First-principles data

- orthorhombic germanium selenide, atomically thin sheet, 4 monolayers: DFT-LDA electron affinity χ 4.00 eV [measured: GeSe (Pnma): electron affinity = 4.27 eV (ionisation energy less the band gap)]
- chalcopyrite magnesium silicon nitride(110), film thickness 8.1 Å: HSE06@PBE electron affinity χ 2.38 eV
- SnO (space group Pmn21), sheet, 2 layers: r2SCAN+rVV10 electron affinity χ 3.08 eV [measured: SnO (P4/nmm): electron affinity = 3.8 eV (printed film about 4 nm thick, UPS)]
- KYF4, (11-20) film, about 8 Å thick (on the ordered crystal's own axes), with Cs for the outermost K: HSE06@PBE electron affinity χ 0.79 eV
- MnSbS2Br(010) (space group C2/m, no. 12), film thickness 7.6 Å: GGA-PBEsol electron affinity χ 4.47 eV
- β-silicon nitride(0001), film thickness 7.3 Å: GGA-PBEsol electron affinity χ 3.93 eV [measured: Si3N4 (amorphous): electron affinity = 2 eV]
- Sn2SiGe3 (space group Imm2), (100) surface, 6.3 Å film, hydrogen-capped: GGA-PBE electron affinity χ 3.76 eV
- hexagonal zinc selenide(10-10), film thickness 14.0 Å: HSE06@PBE electron affinity χ 3.73 eV [measured: ZnSe (F-43m): electron affinity = 3.9 eV]